Crystal & Space group & Case & observed & Theory & Atomic volume [Å3/atom] \\
\hline
A15 Mo$_3$Pt & No. 223 & under an applied pressure of 5 GPa & Mo3Pt (Pm-3n) at ambient pressure: volume 15.50 Å³/atom (diffraction) & DFT-PBEsol & 15 \\
PdCu$_2$Zn$_2$ & No. 166 & - & - & r2SCAN+D3(BJ) & 13 \\
Ni$_3$Fe & No. 139 & - & Ni3Fe (Pm-3m): volume 11.14 Å³/atom (diffraction) & EAM (force field) & 11 \\
BaPd$_2$S$_4$ & No. 11 & ε$_{biax}$ = +1.6% in the (001) plane & - & DFT-r2SCAN & 23 \\
SnZnSSe & No. 59 & - & - & DFT-PBEsol & 21 \\
ordered WSi$_{1.5}$Ge$_{0.5}$ & No. 38 & - & - & DFT-r2SCAN & 14 \\
body-centered cubic argon & - & under an applied pressure of 4 GPa & - & HSE06+D3 & 28 \\
Co2PdSi2 & P3m1 & - & - & PET-OMat-S (machine-learned potential) & 14 \\
Mg$_2$NbO$_3$ & No. 12 & - & - & DFT-r2SCAN & 10 \\
elemental selenium (Se) & No. 166 & - & Se (P21/c): volume 29.25 Å³/atom (150 K, diffraction) & vdW-DF-C09 & 23 \\
ordered PbZr$_{0.5}$Ti$_{0.5}$O$_3$ & No. 123 & - & - & DFT-PBEsol & 13 \\
C2H6Zn & P21/c & at 1 GPa & C2H6Zn (P21/c) at ambient pressure: volume 10.61 Å³/atom (150 K, diffraction) & PET-OMat-S+D3(BJ) (machine-learned potential) & 9 \\
ordered Si$_{0.5}$Ge$_{0.25}$Sn$_{0.25}$ & No. 25 & ε$_{biax}$ = +1.5% in the (001) plane & - & GFN1-xTB (tight binding) & 25 \\
ZrRe$_2$Pd$_9$ & No. 123 & - & - & DFT-PBEsol & 15 \\
C4H6N2S2Sn & Pmmn & - & volume 13.92 Å³/atom (174 K, diffraction) & r2SCAN+rVV10+SOC & 13 \\
Ta5Nb4 & Fmmm & - & - & PET-OMAD-S (machine-learned potential) & 18 \\